Calculated properties

LDA gives nickel thiogallate (C2/m) a DOS within ~0.4 eV of E<sub>F</sub> of 0.344 states/eV per atom and a maximum local spin moment of 0.734 μ_B. GLLB-SC gives Mg<sub>4</sub>ZnSSe<sub>4</sub> (P1) (-3% strain applied along the [001] axis) a m<sub>e</sub>* of 0.24 m_e. PET-OMat-S (machine-learned potential) predicts that HfZrNi<sub>2</sub>Au (Cmmm) (+1% (001) biaxial strain) has an E(ε) − E(0) of 1.590 meV per atom and a mean in-plane normal stress in the tension-positive convention of 1.608 GPa. AM05 gives hexagonal zinc telluride (P6<sub>3</sub>mc) (+2% strain applied along the [11-20] axis) a hole effective mass (harmonic mean over directions) of 0.233 m_e, an E(ε) − E(0) of 2.173 meV per atom and a σ<sub>uniaxial</sub> (tensile > 0) of 1.245 GPa. As measured, unstrained ZnTe (phase not stated) has a hole mass of 0.6 m_e (directional geometric average mass). PET-OMat-S (machine-learned potential) predicts that Sr<sub>2</sub>CaCoS<sub>6</sub> (P2<sub>1</sub>/c) (remark: without LO-TO splitting) has a top zone-centre optical mode of 378 cm⁻¹. r²SCAN gives Cs3AlF6 (Fm-3m) a formation energy from the elements of -3.43 eV/atom. r²SCAN gives VAu4 (C2/m) (-1.6% biaxial strain in the (001) plane) a magnetic moment of 0.00 Bohr magnetons per atom. In the lab, unstrained VAu4 (I4/m) shows a saturation moment per atom of 0.2 μB (0 K, approximate value, ordered alloy). GGA-PBEsol predicts that NdMg<sub>2</sub>La (Fm-3m) (remark: not the ground state) has a formation energy from the elements of 0.02 eV/atom. r²SCAN gives Au<sub>3</sub>Ni<sub>5</sub> (I-4m2) (remark: doubtful) a volume per atom of 13.2 A^3/atom. TM gives Ge3Sc2Se3Te3 (R3m) (+3.6% biaxial strain in the (0001) plane, other dimensions held) a DOS within ~0.4 eV of E<sub>F</sub> of 0.267 states/eV per atom. optB88-vdW predicts that YW<sub>4</sub>Cu<sub>3</sub>O<sub>12</sub> (Im-3) (at the lattice parameters of YCr<sub>4</sub>Cu<sub>3</sub>O<sub>12</sub>) has a computed electronic band gap of 0.00 eV. evGW0@r2SCAN predicts that AuCl3 (P21/c) (+0.75% biaxial strain in the (001) plane) has a computed electronic band gap of 3.55 eV. r²SCAN gives Co<sub>2</sub>Pd<sub>2</sub>Pt (I4mm) a magnetic moment of 0.99 Bohr magnetons per atom. GW (G₀W₀@PBE) gives cubic perovskite lanthanum aluminium oxide ((001) plane strained biaxially by +2%, remaining dimensions unchanged) a computed electronic band gap of 4.46 eV. Experimentally, unstrained LaAlO3 (perovskite, R-3c) has a band gap of 5.6 eV. HSE predicts that Sn6Pb5Si5 (P3m1) has a DOS within ~0.4 eV of E<sub>F</sub> of 0.167 states/eV per atom. rVV10 gives C4H5NO4Se (P-1) (remark: without LO-TO splitting) a top zone-centre optical mode of 3138 cm⁻¹. PET-OMAD-S (machine-learned potential) gives SrCaSe4 (P4/nbm) an elastic stiffness coefficient c<sub>44</sub> of 26.12 GPa, a ν<sub>H</sub> of 0.263, a polycrystalline P-wave velocity of 4.131 km s⁻¹, a polycrystalline shear wave velocity of 2.344 km s⁻¹ and an elastic-constant Debye temperature T<sub>D</sub> of 265.3 K. GGA-PBEsol predicts that IrTl<sub>2</sub>BiO<sub>8</sub> (Cmmm) (remark: doubtful) has a formation energy from the elements of -0.78 eV/atom. GGA-PBEsol predicts that tetragonal yttrium orthoniobate (I4<sub>1</sub>/a) (-2% (001) biaxial strain) has a computed E<sub>g</sub>^dir of 4.110 eV. In the lab, unstrained YNbO4 (C2/c) shows a band gap of 4.1 eV. GGA-PBEsol gives LuNiGa5 (P4/mmm) an elastic stiffness coefficient c<sub>33</sub> of 174.6 GPa, an elastic stiffness coefficient c<sub>44</sub> of 41.28 GPa, a ν<sub>H</sub> of 0.274, a polycrystalline P-wave velocity of 4.367 km s⁻¹, a polycrystalline shear wave velocity of 2.438 km s⁻¹ and an elastic-constant Debye temperature T<sub>D</sub> of 318.5 K. PBEsol+D3(BJ) predicts that cubic potassium chlorostannate (Fm-3m) ([110] axis strained by -2.25%, remaining dimensions unchanged) has a computed electronic band gap of 2.27 eV. LDA gives C2F3N (Cmc21) (at 3 GPa) a m<sub>e</sub>* of 2.00 m_e. RPA@PBEsol predicts that Pd<sub>2</sub>Ag (I4/mmm) (remark: doubtful: it includes the strain energy of another functional's geometry) has a formation energy from the elements of -0.03 eV/atom. GAM gives Sc<sub>4</sub>TiTe<sub>3</sub> (Pm-3m) a DOS within ~0.2 eV of E<sub>F</sub> of 0.953 states/eV per atom and a spin polarisation in the vicinity of the Fermi level of 50.52 %. GGA-PBE gives Mg3Ni20B6 (Fm-3m) a volume per atom of 10.1 A^3/atom. Experiment gives it a volume of 10.18 Å³/atom (diffraction). r²SCAN predicts that B5N2Sb3 (Cm) has a volume per atom of 13.0 A^3/atom. r²SCAN predicts that Ta2Mn3Au (P63/mmc) has a volume per atom of 13.9 A^3/atom. GFN1-xTB (tight binding) predicts that In3Al4P4As3 (R3m) has a volume per atom of 23.6 A^3/atom. GGA-PBEsol gives Zr<sub>6</sub>CAs (R-3) an elastic stiffness coefficient c<sub>33</sub> of 188.3 GPa, an elastic stiffness coefficient c<sub>44</sub> of 27.51 GPa, a ν<sub>H</sub> of 0.362, a polycrystalline P-wave velocity of 4.695 km s⁻¹, a polycrystalline shear wave velocity of 2.184 km s⁻¹ and an elastic-constant Debye temperature T<sub>D</sub> of 272.1 K. r²SCAN gives Sc3Co2Ga (P4/mmm) (spins ferromagnetic) a magnetic moment of 0.16 Bohr magnetons per atom. TM predicts that Au<sub>3</sub>AgSn<sub>3</sub> (Cm) (+0.5% (100) biaxial strain) has a volume per atom of 21.5 A^3/atom. PET-OMat-S (machine-learned potential) gives SrBa4Se4S (Immm) a B<sub>0</sub> of 37 GPa.